Simulation summary

When ZrVMo₂N₄ (P2/m) (P2/m-ordered, unlike-pair fraction 22%) is calculated with DFT-PBEsol, the DOS within ~0.4 eV of E_F is 0.394 states/eV per atom and the energy per atom referenced to the P2/m-ordered phase with 44% unlike pairs is 9.124 meV per atom.
When Zr₄Mo₃ (C2/m) is calculated with EAM (force field), the softest optical mode frequency at q = 0 (negative if unstable) is 105.3 cm-1.
We ran DFT-PBEsol on PtPd₂Mg (P4/mmm) and found that its formation energy per atom is -0.5 eV per atom.
When Sr₂Zn₃Ga₄Pb (P4̄m2) (uniaxial strain ∥ [110]: +1.6%, transverse dimensions constant) is calculated with WC, the calculated bandgap is 0.0 eV.
As measured, CrRhAs (P-62m) has an ordered moment of 2.21 μB (for Cr, 3.5 K, neutron powder diffraction). When CrRhAs (P6̄2m) (120° magnetic order) is calculated with DFT-PBEsol, the DOS within ~0.2 eV of E_F is 0.721 states/eV per atom, the maximum site-projected spin moment is 3.016 μ_B and the relative energy (ferromagnetic start = 0) is -52.49 meV per Cr atom.
We ran SevenNet-0 (machine-learned potential) on ZrNiAgSi₂ (I4̄m2) (remark: without LO-TO splitting) and found that its top zone-centre optical mode is 531 cm-1.
When Sc4RhCo2Hg (R-3m) is calculated with DFT-PBEsol, the volume is 17 Å^3/atom.
We ran MACE-MPA-0 (machine-learned potential) on Ga₅Al₂N₅Sb₂ (R3m) and found that its bulk modulus K is 75 GPa.
We ran PET-OMat-S (machine-learned potential) on Nb₄Mo (R3̄m) and found that its formation energy per atom is 0.0 eV per atom.
When NbSnPt₂S₈ (P2/m) is calculated with r2SCAN+rVV10, the density is 5.840 g cm⁻³, the avg. NN distance r_NN is 2.440 Å, the cell parameter a is 6.280 Å, the b is 3.536 Å, the lattice parameter c is 10.99 Å and the lattice angle β of the conventional cell is 90.44 °.
When Zr₆CuAuAl₄ (I4/mmm) is calculated with HSEsol, the DOS within ~0.4 eV of E_F is 0.565 states/eV per atom.
When FeGe (cubic B20, P213) is measured, the saturation moment per atom is 0.5 μB. We ran DFT-PBEsol on kagome iron germanide and found that its magnetic moment is 0.6 μB/atom.